Calculated properties

K5AuBi2 (R-3m), Na substituting for K (next to 6 Bi and 8 K), 1 in 20 | r2SCANh | computed widest gap near the Fermi level: 1.028 eV | computed gap between filled and empty levels: 1.028 eV
In$_3$NP$_2$ (Cm, monoclinic), substitutional arsenic impurity at the nitrogen site (site 2 of 2), 1 in 6 | HSE06 | computed widest gap near the Fermi level: 0.278 eV | computed gap between filled and empty levels: 0.278 eV
orpiment (As$_2$S$_3$) (P2$_1$/c, monoclinic), substitutional cadmium impurity at the arsenic site (site 2 of 2), 1 in 16 | r2SCAN+D3(BJ) | computed widest gap near the Fermi level: 1.200 eV | computed gap between filled and empty levels: 0.451 eV [expt.: undoped As2S3 (monoclinic, P21/c): band gap = 2.5 eV]
PtBr$_2$I$_2$ (C2/m, monoclinic), substitutional chromium impurity at the platinum site, 1 in 5 | HSE06+D3(BJ) (remark: doubtful: the moment doesn't fit the electron count, so bands are partly filled on this k-mesh) | computed widest gap near the Fermi level: 0.912 eV | computed gap between filled and empty levels: 0.000 eV | net spin moment of the cell: 2.75 μB | largest spin moment on one atom: 3.060 μB
A-site-ordered spinel CuGaCr$_4$S$_8$ | HSE03 (remark: not the ground state) | computed widest gap near the Fermi level: 0.709 eV | computed gap between filled and empty levels: 0.709 eV | largest spin moment on one atom: 2.961 μB [expt.: ordered moment = 2.47 μB (for Cr, 2 K, powder neutron diffraction)]
AuTlBr$_4$ (C2/m, monoclinic) | GW (G0W0 from r2SCAN) (remark: doubtful) | computed widest gap near the Fermi level: 2.363 eV
ZnGaNO (Pca2$_1$, orthorhombic), substitutional germanium impurity at the gallium site, 1 in 8 | HSE06 | computed widest gap near the Fermi level: 2.448 eV | computed gap between filled and empty levels: 0.000 eV
ZrSe$_2$Cl$_2$, substitutional fluorine impurity at the chlorine site in a sheet, 25% F | HISS | computed widest gap near the Fermi level: 2.753 eV | computed gap between filled and empty levels: 2.753 eV